Computed values

rev-vdW-DF2 predicts that tetragonal ordered Mg<sub>1.5</sub>Cd<sub>0.5</sub>SnS<sub>3</sub> [P4mm, tetragonal] has an average volume per atom of 24.4 Å³/atom.

GGA-PBEsol predicts that tetragonal FePd<sub>2</sub>Ga [P4/mmm, tetragonal] (remark: doubtful) has a magneto-crystalline anisotropy energy per atom (positive values indicate an easy axis) of 0.158 meV atom⁻¹ and a volumetric magnetocrystalline anisotropy K<sub>mc</sub> (positive for easy axis, negative for easy plane) of 1.835 MJ/m³.

TM predicts that tetragonal Mn<sub>2</sub>Au<sub>3</sub> [I4/mmm, tetragonal] (+3% equibiaxial strain in (001), other strain components zero) has a magnetization M of 1.66 Bohr magnetons per atom.

SevenNet-l3i5 (machine-learned potential) predicts that tetragonal Hf<sub>4</sub>Cr<sub>2</sub>IrRh [P4/mmm, tetragonal] has an average volume per atom of 17.1 Å³/atom.

HSE06+D3 predicts that orthorhombic C<sub>2</sub>H<sub>3</sub>P [Cmc2<sub>1</sub>, orthorhombic] (3 GPa) has a theoretical band gap of 3.79 eV.

r2SCAN meta-GGA predicts that orthorhombic TaVAl<sub>6</sub> [Cmmm, orthorhombic] (+1% (010) biaxial strain) has a cell parameter a of 5.418 Å, a unit-cell edge length b of 16.03 Å, a unit-cell edge length c of 8.464 Å, a crystallographic density D<sub>x</sub> of 5.335 g/cc, an average distance from each atom to its closest neighbor of 2.663 Å and a shortest V nearest-neighbour distance of 2.621 Å.

PET-MAD-S 1.6 (machine-learned potential) predicts that trigonal MgBeCd<sub>2</sub>Te<sub>4</sub> [P3m1, trigonal] (using the MgBeZn<sub>2</sub>Te<sub>4</sub> cell parameters) has an arithmetic mean of the Voigt and Reuss shear moduli of 11.88 GPa, a Hill Young's modulus E<sub>H</sub> of 33.56 GPa, an elastic constant C<sub>11</sub> of 77.45 GPa, an elastic constant C<sub>12</sub> of 54.04 GPa, an elastic constant C<sub>13</sub> of 50.78 GPa and an elastic constant C<sub>33</sub> of 113.9 GPa.

r2SCAN meta-GGA predicts that tetragonal ZnY<sub>2</sub>GeN<sub>4</sub> [I-42m, tetragonal] has a theoretical band gap of 1.05 eV.

HSE06 hybrid DFT predicts that In3NAsSb [Cm] (Cm order with 67% unlike pairs) (remark: doubtful: it includes the strain energy of another functional's geometry) has a ΔH<sub>f</sub> of 0.07 eV atom⁻¹.

PET-OMat-S (machine-learned potential) predicts that trigonal BaMoPO6 [P312] has an average volume per atom of 14.2 Å³/atom.

r2SCAN meta-GGA predicts that orthorhombic hafnium oxide [Pbcn, orthorhombic] (uniaxial strain ∥ [001]: +1.5%) (remark: doubtful: two programs disagree under PBEsol) has a directionally averaged hole effective mass (harmonic mean) of 1.690 m_0.

In the lab, CaSiN2 (Pbca) shows a volume of 12.11 Å³/atom (150 K, diffraction). WC predicts that tetragonal calcium silicon nitride [I-42d, tetragonal] has an average volume per atom of 11.9 Å³/atom.

optB88-vdW predicts that orthorhombic ordered CaGa<sub>3</sub>Si<sub>0.5</sub>Ge<sub>0.5</sub> [Amm2, orthorhombic] (remark: doubtful: it includes the strain energy of another functional's geometry) has a ΔH<sub>f</sub> of -0.30 eV atom⁻¹.

PBEsol+DMFT gives rhombohedral SrVSb<sub>2</sub> [R-3m, rhombohedral] (using the SrZrSb<sub>2</sub> cell parameters) a theoretical band gap of 0.00 eV.

When unstrained C5H8F4N2O (C2/c) is measured, the volume is 9.04 Å³/atom (93 K, diffraction). r2SCAN+D3(BJ) predicts that monoclinic C<sub>5</sub>H<sub>8</sub>F<sub>4</sub>N<sub>2</sub>O [C2/c, monoclinic] (+0.75% (001) biaxial strain) has an average volume per atom of 8.7 Å³/atom.

GGA-PBEsol predicts that Ca2Au2STeF2 [P4mm] has a theoretical band gap of 0.00 eV.